Y2ZnSe4 (space group Fd-3m) was studied in PBE, where its formation energy equals -1.52 eV/atom.

Within LDA, CdMnTe2 (space group P-3m1) (-1% uniaxial strain along [0001]) is found to have a mean Fermi velocity of 3.644 10⁵ m/s, a spin polarisation near the Fermi level of -9.54 %, a largest spin moment on one atom of 3.802 μB, an energy relative to the unstrained cell of 0.319 meV/atom and a uniaxial stress, positive in tension of -0.272 GPa.

Within Stillinger-Weber (force field), Cd5ZnS6 (space group R3) ((0001) biaxial strain, ε = -3%) is found to have an energy relative to the unstrained cell of 18.96 meV/atom and a mean in-plane stress, positive in tension of -4.441 GPa.

Within PBEsol, RuNbO4 (space group Cmmm) is found to have a density of states within about 0.2 eV of the Fermi level of 0.687 states/eV per atom, a spin polarisation near the Fermi level of -19.01 % and a largest spin moment on one atom of 0.253 μB.

Within SCAN, Cs2HgO2 (space group I4/mmm) ((001) biaxial strain, ε = +2%) is found to have a theoretical smallest direct gap of 2.554 eV.

A sheet of InGaSSe (-1% uniaxial strain along a shortest lattice vector) was studied in HSE03, where its theoretical smallest direct gap equals 1.976 eV.

ilmenite-type zinc metasilicate (space group R-3) was studied in vdW-DF2, where its volume equals 9.8 Å³/atom. Experiment gives ZnSiO3 (C2/c) a volume of 11.05 Å³/atom (diffraction).

Within PBE, K3Ca3CoSb4 (space group P63mc) is found to have a lattice constant a of 10.53 Å and a lattice constant c of 7.636 Å.

Within PBE, a sheet of ZrCl (+0.8% biaxial strain in its plane) is found to have a work function of 3.80 eV.

Mo6PtAl (space group P-4m2) ([100] axis strained uniaxially by -1.5%) was studied in SevenNet-0 (machine-learned potential), where its volume equals 15.5 Å³/atom.

Within LDA, Ga2AlP3 (space group I-4m2) (cell parameters taken from Ga2AlAs3) is found to have an elastic constant C13 of 27.21 GPa, an elastic constant C33 of 99.97 GPa, an elastic constant C44 of 57.22 GPa, a Poisson's ratio (Hill average) of 0.145, a longitudinal speed of sound in a polycrystal of 5.980 km/s and a transverse speed of sound in a polycrystal of 3.853 km/s.

Ga4AlP5 (space group Imm2) ((001) in-plane biaxial strain of -3.6%, no out-of-plane cell relaxation) was studied in GFN1-xTB (tight binding), where its energy relative to the unstrained cell equals 30.52 meV/atom and its mean in-plane stress, positive in tension equals -6.661 GPa.

Within SCAN, Ca2Bi2O5 (space group P21/c) is found to have a hole mass (harmonic mean over directions) of 0.920 m_e.

Within r2SCAN, Ca2TiMoO6 (space group P4/mmm) (remark: doubtful: it includes the strain energy of another functional's geometry) is found to have a formation energy of -2.99 eV/atom.

Pt3NiGe2Si2 (space group Pm) (+3% shear, axes [010] and [100]) was studied in WC, where its theoretical band gap equals 0.00 eV.

Within PBE, V6Co6B (space group Fd-3m) is found to have a largest spin moment on one atom of 0.000 μB.

Within PBE, indium orthoniobate (space group Cmmm) ((010) in-plane biaxial strain of +3.6%, no out-of-plane cell relaxation) is found to have an energy relative to the unstrained cell of 52.23 meV/atom and a mean in-plane stress, positive in tension of 16.32 GPa.

PbSbAsO6 (space group P312) was studied in PBE, where its volume equals 14.2 Å³/atom.

Within PBE+U, Sb2Ni2Al2O9 (space group Pbam) is found to have a volume of 13.1 Å³/atom.

Within PBEsol, Au2Ag3In5Sn2 (space group Cm) ((001) biaxial strain, ε = +2%) is found to have a density of states within about 0.4 eV of the Fermi level of 0.366 states/eV per atom.

Within PBEsol, HfZrSe4 (space group I-4m2) is found to have a density of 6.414 g/cm³, a mean distance to the nearest neighbour of 2.632 Å, a lattice constant a of 5.270 Å, a lattice constant c of 10.92 Å and a mean distance from the Se site to its 3 nearest neighbours of 2.638 Å.

Within MS2, Cd2SeTe (space group P-4m2) is found to have a volume of 31.3 Å³/atom.

Within r2SCAN, Hf2Pt2S7Se (space group Cm) is found to have a volume of 21.5 Å³/atom.

InAl2PAs2 (space group Imm2) was studied in HSE06@PBE, where its theoretical band gap equals 2.02 eV.

Within PBE, CrFe4B2Si (space group I4/mcm) (under 5 GPa) is found to have a density of states within about 0.4 eV of the Fermi level of 0.924 states/eV per atom, a spin polarisation near the Fermi level of -16.61 % and a largest spin moment on one atom of 1.289 μB.

WTi3 (space group R-3m) was studied in r2SCAN+rVV10 (remark: doubtful: it includes the strain energy of another functional's geometry), where its formation energy equals 0.07 eV/atom.

Within WC, CuTiO2 (space group R-3m) is found to have a formation energy of -2.08 eV/atom.

SnGeO4 (space group Cc) (cell parameters taken from SnSiO4) was studied in r2SCAN+rVV10, where its theoretical smallest direct gap equals 3.386 eV.

Within r2SCAN, AgCoO2 (space group R-3m) (remark: doubtful: the cell is unstable against strain in DFT) is found to have an elastic constant C11 of 334.6 GPa, an elastic constant C12 of 124.1 GPa, an elastic constant C13 of 104.2 GPa, an elastic constant C33 of 228.9 GPa and an elastic constant C44 of -17.90 GPa.

Within PBE+D3(BJ), ReSSe (space group P63mc) (at 4 GPa) is found to have a change in volume of -5.972 %.

WMo2VTe8 (space group Pm) ((001) biaxial strain, ε = +0.5%) was studied in PBE+D3(BJ), where its density of states within about 0.4 eV of the Fermi level equals 0.366 states/eV per atom, its energy relative to the unstrained cell equals 0.623 meV/atom and its mean in-plane stress, positive in tension equals 0.821 GPa.

Within mBJ, PbBiFeTiO6 (space group Imm2) ((001) biaxial strain, ε = +3%) is found to have a net magnetic moment of 0.50 μB/atom.